Calculated properties

Compound, Symmetry, Case, measured, Functional, Remark, Result
Li3AlH6, R-3, uniaxially strained by +2% along [0001], unstrained Li3AlH6 (R-3): volume = 8.94 Å³/atom (diffraction), PET-OMAD-S (machine-learned potential), -, volume 8.6 Å^3/atom
AgAl3, R-3m, -, -, r2SCAN meta-GGA, doubtful, density of states within about 0.2 eV of the Fermi energy 0.343 states/eV per atom
ordered YSc0.5In0.5N2, P2/m, -, -, MACE-MPA-0+D3(BJ) (machine-learned potential), -, formation enthalpy -1.41 eV atom⁻¹
ScAl2BN4, P3m1, lattice parameters set to GaAl2BN4 values, -, DFT-LDA, doubtful, density of states within about 0.2 eV of the Fermi energy 0.076 states/eV per atom
Ti2SnCN2, P3m1, -, -, r2SCAN meta-GGA, -, density of states within about 0.2 eV of the Fermi energy 0.241 states/eV per atom
AgCu4NiSn2, R3m, -, -, PET-OMat-S (machine-learned potential), -, formation enthalpy 0.04 eV atom⁻¹
ReW2O9, P-3m1, -, -, DFT-LDA, -, a 5.342 Å; c 6.540 Å; mass per unit volume 7.170 g cm⁻³; average distance from each atom to its closest neighbor 1.877 Å; shortest Re–neighbor distance in the first coordination shell 1.871 Å; longest Re bond length in the first coordination shell 1.871 Å
Ge2SbGaTe5, P3m1, +1.6% (0001) biaxial strain, -, rev-vdW-DF2, -, volume 28.8 Å^3/atom
cuprite (Cu2O), -, +1.5% [001]/[110] shear strain, unstrained Cu2O (Pn-3m): hole mass = 0.56 m_e, GGA-PBE, -, direction-averaged hole mass mh (harmonic mean) 0.446 mₑ; total energy per atom referenced to zero strain 0.078 meV per atom; shear stress σs 0.115 GPa
NaLaSn2O6, I-42m, -, -, BLYP, -, average electron effective mass 0.25 mₑ
ScGe2BiSe5, P3m1, -1% biaxial strain in the (0001) plane, -, rev-vdW-DF2, -, a 3.866 Å; c 17.29 Å; mass per unit volume 5.891 g cm⁻³; average distance from each atom to its closest neighbor 2.687 Å; shortest Bi–neighbor distance in the first coordination shell 2.832 Å; longest Bi bond length in the first coordination shell 3.156 Å
ordered Cd0.5Zn0.5S0.75Se0.25, P3m1, uniaxially strained by +1.5% along [0001], -, PBE+D4, -, total energy per atom referenced to zero strain 1.378 meV per atom; uniaxial stress σ (positive in tension) 1.336 GPa
Ca2SnSb, Amm2, +2.4% biaxial strain in the (010) plane, -, GGA-PBEsol, -, density of states within about 0.2 eV of the Fermi energy 0.623 states/eV per atom; average Fermi velocity 4.811 10⁵ m/s; direction-averaged in-plane stress σip (positive for tension) 1.734 GPa
Ni2GeSi, Pmc21, -1.5% biaxial strain in the (001) plane, -, PBE+rVV10L, -, density of states within about 0.2 eV of the Fermi energy 0.284 states/eV per atom; total energy per atom referenced to zero strain 3.207 meV per atom; direction-averaged in-plane stress σip (positive for tension) -2.453 GPa
ZrSi5N8, I-4, +1.5% biaxial strain in the (001) plane, -, optB86b-vdW, -, "theoretical direct gap Eg,dir 3.433 eV"
stannite-type Cu2CdSiTe4, -, uniaxially strained by +1.6% along [110], -, GGA-PBEsol, doubtful, uniaxial stress σ (positive in tension) 1.044 GPa